First-principles data

1. GeS (germanium monosulfide) (R3m), -4.5% biaxial strain in (0001), no Poisson relaxation: MACE-MPA-0 (machine-learned potential) (remark: without LO-TO splitting) highest zone-center phonon 198 cm⁻¹
2. ordered In0.25Sc0.5Al0.25N (I-4m2): LDA (remark: doubtful: it includes the strain energy of another functional's geometry) formation energy -1.42 eV per atom
3. sapphire (alumina), under 6 GPa pressure: PBEsol (remark: without LO-TO splitting) highest zone-center phonon 763 cm⁻¹; vs measured: Al2O3 (corundum, R-3c) at ambient pressure: highest zone-centre phonon 751 cm⁻¹ (ceramic, Raman backscattering)
4. Cu3Si (Fm-3m): PBEsol calculated band gap 0.00 eV
5. hcp Sn (P63/mmc), at 4.5 GPa: BLYP density of states within about 0.2 eV of the Fermi level 0.537 states/eV per atom
6. orthorhombic perovskite sodium tantalate (Pnma), under 2 GPa pressure: PBEsol (remark: without LO-TO splitting) highest zone-center phonon 945 cm⁻¹
7. Co2 Mn1 Ni4 Ru1 (Pmm2): PBEsol volume 10.9 Å³ per atom
8. Cl6 Cs1 K1 Sn1 (F-43m): PBE volume 32.3 Å³ per atom
9. WMoSe2Te2 (P-6m2), -2.25% biaxial strain in the (0001) plane: PBE+D3(BJ) (remark: doubtful) static dielectric constant 18.1
10. Ga1 In1 O3 (R32), biaxial ε_∥ = -1.5%, (11-20) plane: optB88-vdW (remark: doubtful) hole mass (harmonic mean over directions) 1.293 m_e
11. MgSb2O6 (P42/mnm), +3% biaxial strain in the (001) plane, other dimensions held: PW91 calculated smallest direct gap 0.678 eV; vs measured: unstrained MgSb2O6 (P42/mnm): band gap 4.05 eV (powder, UV-vis diffuse reflectance)
12. ordered Sn0.75Si0.25C (P-43m), biaxial ε_∥ = +0.75%, (001) plane: PBE energy relative to the unstrained cell 1.205 meV/atom, mean in-plane stress, positive in tension 1.816 GPa
13. C1 Li1 (F-43m): PET-OMat-S (machine-learned potential) energy relative to the Immm structure 2394 meV/atom
14. NbWMo2Se8 (P-6m2), +0.75% uniaxial strain along [1-100]: rev-vdW-DF2 density of states within about 0.4 eV of the Fermi level 0.247 states/eV per atom
15. Cd4 S5 Sr1 (R-3m), under 3 GPa pressure: PBEsol volume 20.2 Å³ per atom
16. SiGe (R-3m), +2% biaxial strain in the (0001) plane: PBE volume 22.8 Å³ per atom